Computed values

- zinc metasilicate (space group R32): TASK calculated E<sub>gap</sub> 5.18 eV
- MgCuP (space group F-43m): r2SCAN calculated E<sub>gap</sub> 1.16 eV
- AgAl7 (space group C2/m): SCAN calculated E<sub>gap</sub> 0.00 eV
- indium monoantimonide-IV (space group Cmcm), uniaxial strain ε = +2.4% along [100]: r2SCAN calculated E<sub>gap</sub> 0.00 eV; vs measured: unstrained InSb (zinc blende, F-43m): band gap = 0.24 eV
- AgAlSiS<sub>4</sub> (space group I-4), (001)-plane biaxial strain: +0.5%: LDA calculated E<sub>gap</sub> 2.76 eV
- AlHCl (space group I4/mmm): DD-r²SCANH calculated E<sub>gap</sub> 4.14 eV
- wurtzite aluminum monophosphide, pressure: 0.5 GPa: PBEsol calculated E<sub>gap</sub> 1.81 eV; vs measured: AlP (F-43m) at ambient pressure: band gap = 2.43 eV
- lanthanum orthovanadate (space group Pban): DD-r²SCANH calculated E<sub>gap</sub> 4.59 eV; vs measured: LaVO4 (P21/c): optical gap = 3.4 eV (roughly, from a Tauc plot that assumes an indirect gap, at room temperature, by diffuse reflectance, on a polycrystal)
- InGa<sub>3</sub>As<sub>3</sub>P (space group Pm): HSE06 calculated E<sub>gap</sub> 1.25 eV
- Sc<sub>2</sub>Ag<sub>3</sub> (space group I4/mmm), pressure: 5 GPa: MS2 calculated E<sub>gap</sub> 0.00 eV
- TiAlGe (space group P-62m), at the lattice parameters of ScAlGe: LDA calculated E<sub>gap</sub> 0.00 eV
- Ba<sub>2</sub>CaO<sub>3</sub> (space group C2/c): HSE06 calculated E<sub>gap</sub> 4.53 eV